First-principles data

Within HSE12, O<sub>49</sub>Zr<sub>27</sub> (P3m1) (+1.6% biaxial strain in (11-20), no Poisson relaxation) (remark: doubtful: the cells may differ in a second way, such as a distortion that only some of them made, so their differences needn't come from the stated change) is found to have a calculated electronic band gap of 0.00 eV.
AgAu<sub>3</sub>In<sub>2</sub>Sn<sub>3</sub> (P3m1) (at the lattice parameters of In<sub>2</sub>CuAu<sub>3</sub>Sn<sub>3</sub>) was studied in r²SCAN+rVV10 (remark: doubtful), where its average DOS within approximately ±0.2 eV of the Fermi level equals 0.272 states/eV per atom.
Within r2SCAN meta-GGA, CaLa<sub>3</sub>Se<sub>4</sub> (Cmmm) is found to have a formation energy per atom of -2.24 eV/atom.
Within rVV10, C8H6I4 (P-1) (at 6 GPa) (remark: without LO-TO splitting) is found to have a maximum zone-center phonon frequency (no LO-TO splitting) of 3115 1/cm.
Ti3Ni4 (I4/mmm) was studied in EAM (force field) (remark: doubtful: it relaxed to a cell whose proportions differ from the given one's by over 8%), where its average volume per atom equals 13.8 Å^3/atom. In the lab, Ti3Ni4 (R-3) shows a volume of 13.03 Å³/atom (293 K, diffraction).
Within r2SCAN meta-GGA, ordered CuScSi<sub>0.5</sub>Ge<sub>0.5</sub>Se<sub>4</sub> (C2) is found to have an orientationally averaged effective hole mass (harmonic average) of 2.105 m_0.
C13H12N2O2 (P-1) (at 3 GPa) was studied in r²SCAN+D3(BJ), where its lowest zone-center optical phonon frequency (negative if imaginary) equals 69.55 1/cm.
Within DFT-LDA, AlGaS<sub>2</sub>Te (Cc) (remark: doubtful: it includes the strain energy of another functional's geometry) is found to have a ΔE relative to the Pmm2 configuration of -0.138 meV per atom.
Within GFN1-xTB (tight binding), ordered Sn<sub>0.5</sub>Si<sub>6.5</sub>Pb (P-42m) ((001) in-plane biaxial strain of +2.4%) is found to have a strain energy per atom of 8.379 meV per atom and a half-trace of the in-plane stress tensor (compression negative) of 2.213 GPa.
Within TM, Eu<sub>2</sub>N<sub>2</sub>O<sub>2</sub>Si (P-3m1) (P = 2 GPa) is found to have an average DOS within approximately ±0.2 eV of the Fermi level of 1.040 states/eV per atom, a spin polarization P close to the Fermi level of 99.88 % and a largest on-site spin moment of 5.911 μ_B.
CoP2O6 (P-31m) was studied in optPBE-vdW (remark: not the ground state), where its electron band mass equals 3.80 m_0.
BaLi<sub>2</sub>SSe<sub>2</sub>SiTe (Cm) was studied in HSE06 hybrid DFT, where its formation energy per atom equals -1.32 eV/atom.
Mo<sub>4</sub>Ti<sub>5</sub> (P-3m1) ((10-10) in-plane biaxial strain of +1.2%) was studied in EAM (force field), where its average volume per atom equals 16.8 Å^3/atom.
MoO<sub>5</sub>Ta (P4/nmm) was studied in PBEsol+DMFT, where its largest local d moment surviving at long times in the paramagnet equals 0.509 μ_B, its largest instantaneous d-shell magnetic moment equals 1.612 μ_B and its quasiparticle mass enhancement factor m*/m<sub>b</sub> equals 1.483.
AgNaO<sub>4</sub>PTl (I-4) was studied in DSH, where its calculated electronic band gap equals 5.34 eV.
Within DFT (PBEsol), N<sub>2</sub>PbSiV<sub>4</sub> (P2/m) is found to have an average DOS within approximately ±0.2 eV of the Fermi level of 0.904 states/eV per atom, a Voigt–Reuss–Hill shear modulus of 46.53 GPa, a VRH Young's modulus of 128.5 GPa, a Poisson's ratio from the Hill-averaged bulk and shear moduli of 0.381, a polycrystalline longitudinal elastic wave velocity v<sub>l</sub> of 5.558 km/s and a polycrystalline shear wave velocity of 2.437 km/s.
Ag<sub>3</sub>In<sub>3</sub>Ni<sub>4</sub> (P2/m) was studied in rVV10 (remark: doubtful: it includes the strain energy of another functional's geometry), where its formation energy per atom equals 0.08 eV/atom.
LiCa2RuO6 (I4/m) (-0.8% uniaxial strain along [110]) was studied in r²SCAN+D3(BJ)-ATM, where its net spin moment equals 0.10 Bohr magnetons per atom.
cubic KNbO<sub>3</sub> was studied in r²SCAN+D3(BJ)-ATM, where its calculated electronic band gap equals 1.96 eV.
Within PBEsol+SOC, Al<sub>5</sub>CoNi<sub>4</sub> (P3m1) is found to have a net spin moment of 0.11 Bohr magnetons per atom.
Within HSE06 hybrid DFT, GaPd<sub>6</sub>Zr (Cmmm) (ordered variant in Cmmm) is found to have an average DOS within approximately ±0.4 eV of the Fermi level of 0.247 states/eV per atom.
B2 TiRu (Pm-3m) (+0.75% uniaxial strain along [111]) was studied in MACE-MPA-0 (machine-learned potential), where its strain energy per atom equals 0.548 meV per atom and its uniaxial stress (tension positive) equals 1.595 GPa.
1T-PtTe<sub>2</sub> ((0001) in-plane biaxial strain of +2%) was studied in DFT (PBEsol), where its calculated electronic band gap equals 0.00 eV. In the lab, PtTe2 (1T monolayer, P-3m1) shows a band gap of 0.51 eV (monolayer, film, scanning tunneling spectroscopy).
Within DFT (PBEsol), LiNbIrTl (F-43m) is found to have an orientationally averaged effective hole mass (harmonic average) of 0.266 m_0, a Voigt–Reuss–Hill shear modulus of 59.40 GPa, a VRH Young's modulus of 159.3 GPa, an elastic constant C<sub>11</sub> of 213.9 GPa and an elastic constant C<sub>12</sub> of 143.3 GPa.
GaIn<sub>5</sub>P<sub>4</sub>Sb<sub>2</sub> (Cm) (+1.6% biaxial strain in (001), no Poisson relaxation) was studied in HSE06 hybrid DFT, where its calculated electronic band gap equals 0.35 eV.
Within SevenNet-l3i5 (machine-learned potential), Mo<sub>4</sub>Nb<sub>2</sub>Ti<sub>3</sub> (P-3m1) is found to have a bulk modulus of 168 GPa.
Within r2SCAN meta-GGA, Rb2Cd2PBi (P4mm) is found to have a formation energy per atom of -0.40 eV/atom.
Ga2SeTe2 (Imm2) was studied in PET-OMAD-S+D3(BJ) (machine-learned potential), where its formation energy per atom equals -0.31 eV/atom.
Within r2SCAN meta-GGA, LuO<sub>6</sub>RuSr<sub>2</sub> (P4/mmm) (remark: not the ground state) is found to have an average volume per atom of 13.8 Å^3/atom. Experiment gives LuO6RuSr2 (P21/c) a volume of 13.36 Å³/atom (diffraction).
ordered Hf<sub>0.125</sub>Ti<sub>0.875</sub>O<sub>2</sub> (P1) (under uniaxial strain of +2% in the [001] direction, other dimensions fixed) was studied in HSEsol, where its calculated smallest direct gap equals 3.867 eV.
1T-Se<sub>2</sub>Ti (P-3m1) (uniaxial strain ε = +0.75% along [1-100]) was studied in DFT-LDA, where its power reflection coefficient at 589 nm equals 29.57 %, its refractive index at 589 nm equals 2.240, its optical extinction coefficient at a wavelength of 589 nm equals 1.491, its refractive index at 193 nm equals 1.025 and its optical extinction coefficient at a wavelength of 193 nm equals 1.415. Measurements on unstrained Se2Ti (P-3m1) find a refractive index of 5.92.
Ca3La6BC2Ge3 (C2/m) was studied in optB88-vdW, where its average DOS within approximately ±0.4 eV of the Fermi level equals 0.477 states/eV per atom.